Er5Ga3 (P63/mcm): theory against experiment

Volume: calculated: r²SCAN+rVV10 24.8 Å³/atom; r²SCAN 25.15 Å³/atom | lab: 24.96 Å³/atom (diffraction)